Calculated properties

CaAuAl2 in Cmcm, (001) surface, 14.0 Å film / TM / N(E) within ~0.2 eV of E$_F$ 0.565 states/eV per atom
Mn$_2$B in I4/mcm, Co$_\text{Mn}$ center, 1 out of 16 / DFT-HSE06 (remark: doubtful) / cell spin magnetic moment 41.28 μ_B
MoO$_3$-II, In$_\text{Mo}$ center, 1 out of 8 / HISS / theoretical largest energy gap near the Fermi level 3.116 eV / theoretical E$_{gap}$ (HOMO-LUMO) 3.116 eV / cell spin magnetic moment 3 μ_B / highest spin magnetic moment among all atomic sites 1.680 μ_B [experiment: undoped MoO3 (orthorhombic alpha-MoO3, Pnma): band gap 3.2 eV]
Cs$_2$UO$_4$ in Cmmm, V$_\text{U}^{×}$ center, 28 atoms per supercell / DFT-HSE06 / theoretical E$_{gap}$ (HOMO-LUMO) 0.701 eV / cell spin magnetic moment 6 μ_B / highest spin magnetic moment among all atomic sites 0.746 μ_B
Ga2Al4AsSb5 in Pmm2, Ge substituting for Ga, 1 in 8 / rev-vdW-DF2 (remark: doubtful) / cell spin magnetic moment 0.251 μ_B / highest spin magnetic moment among all atomic sites 0.028 μ_B
HfIrSb in P-42m / DFT-r2SCAN / theoretical VBM–CBM gap 0.0 eV
CrPd$_3$Cu$_3$ in P6$_3$/m / GAM (remark: not the ground state) / N(E) within ~0.4 eV of E$_F$ 0.720 states/eV per atom / near-E$_F$ spin polarization 46.80 % / highest spin magnetic moment among all atomic sites 3.403 μ_B
CaCoNiSi2 in I-4m2, (100) surface, 7.7 Å film / DFT-r2SCAN (remark: doubtful: the cells may differ in a second way, such as a distortion that only some of them made, so their differences needn't come from the stated change) / WF 4.2 eV
MgZnSn$_3$O$_8$ in Cm, V$_\text{Sn}^{×}$ center (site 1 of 2), 26 atoms per supercell / DFT-r2SCAN / cell spin magnetic moment 4 μ_B / highest spin magnetic moment among all atomic sites 0.729 μ_B
Pd$_9$GaSn$_2$ in I4mm, V$_\text{Sn}^{×}$ center (site 2 of 2), 24 atoms per supercell / DFT-HSE06 / N(E) within ~0.4 eV of E$_F$ 0.439 states/eV per atom
CsAuF$_6$(11-20) surface in R-3, 11.9 Å thick / DFT-HSE06 / theoretical E$_g$ (direct) 4.605 eV
YCo$_2$P$_2$ in P4/nmm / DFT-PBEsol / cell volume per atom 13 A^3/atom
Be$_2$HgZnTe$_4$ in P3m1, Bi$_\text{Te}$ center (next to 1 Be and 3 Zn), 1 out of 16 / DFT-r2SCAN / unit-cell parameter a 4.200 Å / length of lattice vector c 14.22 Å / mean dopant–neighbour distance over the 4 closest atoms 2.584 Å / per-atom volume change ΔV/V$_0$ 0.050 %
MgZn$_3$S$_3$Se in P3m1 / PET-MAD-S 1.6+D3(BJ) (machine-learned potential) / cell volume per atom 21 A^3/atom
GeSi$_7$ in R-3m, +0.8% biaxial strain in the (0001) plane ({111} of the parent cubic lattice) / DFT-PBEsol / N(E) within ~0.4 eV of E$_F$ 0.462 states/eV per atom
Ga$_2$AlAs$_3$(100) surface in C2, 12.0 Å thick / DFT (LDA) / E$_{surf}$ 0.9 J/m^2
NiAsO4 in I41md, (100) surface, 9.3 Å film / r²SCAN+rVV10 / highest spin magnetic moment among all atomic sites 1.259 μ_B
YHSe2 in P21/m / r²SCAN+D3(BJ) / direction-averaged hole mass m$_h$ (harmonic mean) 0.622 mₑ
Sc$_2$NiIn(110) surface in P4/mmm, 11.2 Å thick / DFT-PBEsol / E$_{surf}$ 1.3 J/m^2
hexagonal PtSn, Ge$_\text{Sn}$ center, x_Ge = 6.25% / DFT-PBEsol / N(E) within ~0.4 eV of E$_F$ 0.359 states/eV per atom
LaScNi$_2$Sn$_2$ in P-3m1, As$_\text{Sn}$ center, x_As = 12.5% / DFT-PBEsol / N(E) within ~0.4 eV of E$_F$ 0.577 states/eV per atom
Ti$_5$Se$_4$(001) surface in I4/m, 5.1 Å thick / DFT-HSE06 / theoretical VBM–CBM gap 0.0 eV
Cs3F2Cl in P-3m1, (10-10) surface, 3.8 Å film / HISS / EA 0.7 eV
NiAl$_2$ in Fm-3m / MACE-MPA-0 (machine-learned potential) / longitudinal sound velocity v$_l$ (polycrystalline) 6.562 km/s / S-wave velocity of the polycrystalline material 3.546 km/s / Debye temperature (elastic) 475.6 K